{"compound": "Ba2ICl3", "space_group": "Cm", "method": "r2SCAN+rVV10", "remark": "without LO-TO splitting", "highest Γ-point phonon frequency [1/cm]": 199}
{"compound": "cubic magnesium orthogermanate (Mg2GeO4)", "space_group": "No. 227", "system": "uniaxial [001] strain of +3%", "expt.": "Mg2GeO4 (spinel, Fd-3m): optical gap 5.1 eV (film, spectroscopic ellipsometry)", "method": "QSGW", "calculated smallest valence-to-conduction band gap at the same k-point [eV]": 7.312}
{"compound": "luzonite-type InGa3N4", "system": "uniaxial ε_[110] = +2%, ε_⊥ = 0", "expt.": "InGa3N4 (alloy, P63mc): band gap 2.55 eV (film, 105 nm, 295 K, optical transmission)", "method": "HSE", "calculated energy gap [eV]": 2.0}
{"compound": "BaLa2Ag", "space_group": "P4mm", "method": "GGA-PBEsol", "lowest q = 0 optical phonon frequency ν_opt (minus sign if imaginary) [1/cm]": 49.00}
{"compound": "hexagonal vanadium phosphide (VP)", "space_group": "No. 194", "system": "starting prototype: wurtzite", "method": "GGA-PBEsol", "DOS near E_F (about ±0.2 eV) [states/eV per atom]": 0.788, "average band velocity magnitude at E_F [10⁵ m/s]": 2.183, "direction-averaged Drude plasma frequency [eV]": 2.944, "ħω_p,ab [eV]": 2.131, "c-axis Drude plasma frequency [eV]": 4.113, "product of resistivity and electron mean free path, averaged over directions [10⁻¹⁶ Ω m²]": 16.30}
{"compound": "monoclinic BaCaAg2Sn2", "space_group": "No. 5", "method": "r²SCAN", "mean atomic volume [Å³/atom]": 28}
{"compound": "monoclinic ZnCdSn2P2As2", "space_group": "No. 5", "system": "uniaxial [001] strain of +2%", "method": "r²SCAN", "lowest q = 0 optical phonon frequency ν_opt (minus sign if imaginary) [1/cm]": 62.05}
{"compound": "tetragonal germanium(IV) sulfide (GeS2)", "space_group": "No. 122", "system": "+1.2% biaxial strain parallel to (110)", "method": "GGA-PBEsol", "elastic strain energy [meV/atom]": 0.878, "half-trace of the in-plane stress tensor (compression negative) [GPa]": 0.503}
{"compound": "CdHgZn2S4", "space_group": "R3m", "method": "MACE-MPA-0 (machine-learned potential)", "remark": "without LO-TO splitting", "highest Γ-point phonon frequency [1/cm]": 307}
{"compound": "orthorhombic CaO4Br2", "space_group": "No. 68", "method": "BLYP+D3(BJ)", "formation enthalpy [eV atom⁻¹]": -1.0}
{"compound": "phi-AgIn2", "system": "-1.5% biaxial strain parallel to (110)", "method": "TM", "DOS near E_F (about ±0.2 eV) [states/eV per atom]": 0.388, "elastic strain energy [meV/atom]": 1.240, "half-trace of the in-plane stress tensor (compression negative) [GPa]": -0.767}
{"compound": "Mg4TiSiO8", "space_group": "F-43m", "method": "r²SCAN", "remark": "doubtful", "average electron effective mass [m_e]": 3.91}
{"compound": "ZrNbGa2Sb2", "space_group": "P4mm", "method": "GGA-PBEsol", "DOS near E_F (about ±0.2 eV) [states/eV per atom]": 0.597, "Hill shear modulus [GPa]": 61.86, "isotropic Young's modulus in the Voigt–Reuss–Hill (VRH) scheme [GPa]": 156.7, "elastic modulus C11 [GPa]": 157.8, "elastic modulus C12 [GPa]": 91.33, "elastic modulus C13 [GPa]": 84.44}
{"compound": "PtRh2Cd", "space_group": "Cmmm", "method": "PET-MAD-S 1.6 (machine-learned potential)", "lowest q = 0 optical phonon frequency ν_opt (minus sign if imaginary) [1/cm]": 70.69}
{"compound": "trigonal Ti2Zr3S4Se6", "space_group": "No. 156", "method": "rVV10", "crystallographic density D_x [g/cm3]": 4.597, "nearest-neighbor distance averaged over all atoms [angstrom]": 2.608, "unit-cell parameter a [angstrom]": 3.682, "unit-cell parameter c [angstrom]": 29.89, "mean distance between the zirconium site and the 6 closest atoms [angstrom]": 2.660}
{"compound": "TiSb2O6F2", "space_group": "P-3", "method": "LDA", "remark": "doubtful", "average electron effective mass [m_e]": 0.51}